When PbSn2HgS4 [Cmmm] is calculated with r²SCAN, the atomic volume is 24.1 Å³ per atom.
When Ir5CoAl4 [P4/mmm] is calculated with r²SCAN (remark: doubtful: the cell isn't fully relaxed), the atomic volume is 13.4 Å³ per atom.
When C5H6N2O5 [P-1] is calculated with r2SCAN+D3(BJ), the atomic volume is 9.0 Å³ per atom. As measured, it has a volume of 9.51 Å³/atom (298 K, diffraction).
We ran PBEsol on RuCoIr6 [P4/mmm] (at 5 GPa) and found that its atomic volume is 13.4 Å³ per atom.
We ran LDA on ordered SnS0.5Te0.5 [R-3m] and found that its atomic volume is 26.3 Å³ per atom.
We ran PBEsol on Mn2Fe3Pt2Ni [Pmm2] (at 3 GPa) (remark: not the ground state; doubtful: it relaxed to a cell whose proportions differ from the given one's by over 8%) and found that its atomic volume is 11.8 Å³ per atom.
We ran rSCAN on MgPbSnS3 [P3m1] and found that its atomic volume is 23.0 Å³ per atom.
When Y4Ge2SeS [R3m] is calculated with PBEsol, the atomic volume is 23.8 Å³ per atom.
When Ca2In [Cmcm] (at 4.5 GPa) is calculated with HSE06 (remark: doubtful: the cell's symmetry or starting geometry may have kept it from a lower structure), the atomic volume is 29.0 Å³ per atom. As measured, Ca2In (Pnma) at ambient pressure has a volume of 32.53 Å³/atom (diffraction).
When Ta2HfS2Se4 [P3m1] is calculated with r2SCAN+D3(BJ), the atomic volume is 22.7 Å³ per atom.
When Nb2RuCo3 [R-3m] is calculated with PBEsol, the atomic volume is 12.9 Å³ per atom.
We ran PBEsol on NaC9H7O7 [P-1] and found that its atomic volume is 10.1 Å³ per atom. In the lab, NaC9H7O7 (P-1) shows a volume of 10.08 Å³/atom (296 K, diffraction).